DFT results

Gd2Ir15Au2 (R-3m) by PBE+U → enthalpy of formation -0.1 eV atom⁻¹
monoclinic ZrTiSiGe (Pm) by LAK → enthalpy of formation -0.7 eV atom⁻¹
rhombohedral GaAlNAs (R3m) by PBE → enthalpy of formation -0.2 eV atom⁻¹
beta-antimony(III) telluride (C2/m) by r2SCAN+D3(BJ) (remark: doubtful: it includes the strain energy of another functional's geometry) → enthalpy of formation -0.1 eV atom⁻¹ [measured: Sb2Te3 (rhombohedral, R-3m): formation enthalpy -56.5 kJ/mol (298 K)]
Na4CuNiF8 (I4/mcm) by PBE+U → enthalpy of formation -2.6 eV atom⁻¹
monoclinic Si4C3Ge (Cm) by PBEsol → enthalpy of formation 0.5 eV atom⁻¹
TlBiGe2N4 (I-4) by MACE-MPA-0 (machine-learned potential) (remark: doubtful: it relaxed to a cell whose proportions differ from the given one's by over 8%) → enthalpy of formation 0.3 eV atom⁻¹
rhombohedral BiIn2GaO6 (R3) by r2SCAN (remark: doubtful: it includes the strain energy of another functional's geometry) → enthalpy of formation -1.7 eV atom⁻¹
In4GaAlAs6 (P3m1) by LDA → enthalpy of formation -0.2 eV atom⁻¹
tetragonal Sr2BiNbO6 (P4/mmm) by PBEsol → enthalpy of formation -2.4 eV atom⁻¹
trigonal ScInAl2N4 (P3m1) by PET-MAD-S 1.6 (machine-learned potential) → enthalpy of formation -1.2 eV atom⁻¹
rhombohedral HfSiC2 (R3m) by PBE → enthalpy of formation 0.0 eV atom⁻¹
cubic Mn4Ni3Pd (Im-3m) by LDA → enthalpy of formation 0.2 eV atom⁻¹
In2TeS (Amm2) by PET-OMat-S (machine-learned potential) → enthalpy of formation -0.4 eV atom⁻¹
Mg3Cu3Bi4 (P-43m) by PET-OMAD-S (machine-learned potential) → enthalpy of formation 0.1 eV atom⁻¹
trigonal SrSi2 (strontium disilicide) (P-3m1) by LDA → enthalpy of formation -0.5 eV atom⁻¹ [measured: SrSi2 (I41/amd): formation enthalpy -120.9 kJ/mol (298 K, Knudsen effusion mass spectrometry and weight loss)]
Cu3GeTe (Pmmm) by SCAN (remark: doubtful: it includes the strain energy of another functional's geometry) → enthalpy of formation 0.3 eV atom⁻¹
tetragonal KZn2Ga2 (P4/nmm) by rSCAN (remark: doubtful: it includes the strain energy of another functional's geometry) → enthalpy of formation 0.0 eV atom⁻¹
Hf3N4 (Fd-3m) by PBE (remark: doubtful: it includes the strain energy of another functional's geometry) → enthalpy of formation -1.6 eV atom⁻¹
orthorhombic PtCoB2 (Pmn2_1) by MACE-MPA-0 (machine-learned potential) → enthalpy of formation -0.1 eV atom⁻¹
CsCl-type RhFe by r2SCAN (remark: doubtful: it includes the strain energy of another functional's geometry) → enthalpy of formation -0.2 eV atom⁻¹
monoclinic RbLuAg8Sb4 (C2/m) by r2SCAN → enthalpy of formation -0.2 eV atom⁻¹
monoclinic In5AlN6 (Cm) by PBE → enthalpy of formation -0.3 eV atom⁻¹
Zr6AlSb (C2/m) by SevenNet-l3i5 (machine-learned potential) → enthalpy of formation -0.4 eV atom⁻¹